Calculated properties

| formula | symmetry | system | measured | method | result |
|---|---|---|---|---|---|
| monoclinic AuVO<sub>3</sub> | Cm, No. 8 | - | - | PET-OMAD-S (machine-learned potential) | K<sub>0</sub> 85 GPa |
| KRb2Cu3P2 | No. 166 | - | - | HSE06 | mean atomic volume 26.0 Å³ per atom |
| tetragonal ordered Zr<sub>0.5</sub>Hf<sub>0.5</sub>Ga<sub>3</sub> | P4/mmm, No. 123 | - | - | HSE06 | calculated energy gap 0.00 eV |
| tetragonal MoPd<sub>8</sub> | I4/mmm, No. 139 | - | - | r2SCAN | mean atomic volume 14.9 Å³ per atom |
| tetragonal Ti<sub>2</sub>Nb<sub>2</sub>N<sub>3</sub> | I4/mmm, No. 139 | - | - | PBEsol | room-temperature resistivity 26.5 μΩ·cm |
| tetragonal LaYSb<sub>2</sub>B<sub>2</sub>N<sub>2</sub> | P4mm, No. 99 | - | - | r2SCAN | mean atomic volume 19.1 Å³ per atom |
| tetragonal Au<sub>2</sub>Cu | P4/nmm, No. 129 | - | - | PBEsol | frequency of the lowest Γ-point optical mode (negative values denote imaginary frequencies) 50.75 cm⁻¹ |
| trigonal Se | P3121 | -3% biaxial strain in the (0001) plane | unstrained Se (metallic, P3121): density 4.79 g/cm³ (298 K); unstrained Se (trigonal chain structure, P3121): a = 4.368, c = 4.958 Å (x-ray diffraction) | r2SCAN+D3(BJ) | a 4.187 Å; crystal density 5.086 g/cc; ε<sub>⊥</sub> (normal to the (0001) plane) 1.465 % |